Calculations on ordered GaSe$_{0.5}$S$_{0.5}$ in P6$_{3}$mc (uniaxial strain ∥ [1$\bar{1}$00]: -2%) with HSE06@PBE yield a computed band gap of 1.88 eV.
Calculations on TlGaBi$_{2}$ in P$\bar{4}$m2 with vdW-DF-cx (remark: doubtful) yield an E$_{f}$ of 0.03 eV/atom.
Calculations on FeCo2Pd5 in Pm with EAM (force field) yield a V/N of 13.6 Å³ per atom.
Measurements on unstrained SnO2 (rutile (cassiterite), P42/mnm) find a highest zone-centre phonon of 773 cm⁻¹ (Raman). With SevenNet-l3i5 (machine-learned potential), we obtain for rutile SnO2 in P42/mnm (+2% biaxial strain in the (001) plane, other dimensions held) (remark: without LO-TO splitting) a highest-frequency Γ mode without LO–TO splitting of 678 cm-1.
Calculations on CsLaZr$_{2}$Se$_{6}$ in P$\bar{6}$m2 with AM05 (remark: doubtful: it includes the strain energy of another functional's geometry) yield an E$_{f}$ of -1.30 eV/atom.
With PBE, we obtain for Nb2CN in P4/mmm (+3% uniaxial strain along [100]) a V/N of 11.2 Å³ per atom.
As measured, NaBr (Fm-3m) has a band gap of 7.1 eV. With GLLB-SC, we obtain for B1 NaBr a computed band gap of 7.80 eV.
When SiC (F-43m) at ambient pressure is measured, the volume is 10.35 Å³/atom (diffraction). Calculations on 3C-SiC (pressure: 10 GPa) with Tersoff (force field) yield a V/N of 9.9 Å³ per atom.
Measurements on AlAs (zincblende, F-43m) find a formation enthalpy of -116.3 kJ/mol, or -0.6027 eV/atom (300 K). Calculations on rock-salt AlAs in Fm$\bar{3}$m with SCAN yield an E$_{f}$ of -0.24 eV/atom.
Measurements on InAs (cubic, F-43m) find a density of 5.67 g/cm³ (298 K). With PBE, we obtain for rock-salt InAs a lattice parameter along the a axis of 5.747 Å, a ρ$_{calc}$ of 6.639 g/cm3 and an average nearest-neighbor distance ⟨d$_{NN}$⟩ of 2.874 Å.
Calculations on Cd$_{5}$HgS$_{3}$Se$_{3}$ in Cm (biaxially strained by +3% in the (001) plane) with PBEsol yield a total energy per atom referenced to zero strain of 8.749 meV per atom and a mean in-plane stress σ$_{∥}$ (positive = tensile) of 1.822 GPa.
With MEAM (force field), we obtain for CoCu in C2/m (uniaxial strain ∥ [100]: -0.8%) a total energy per atom referenced to zero strain of 0.455 meV per atom and a uniaxial stress σ (positive in tension) of -1.567 GPa.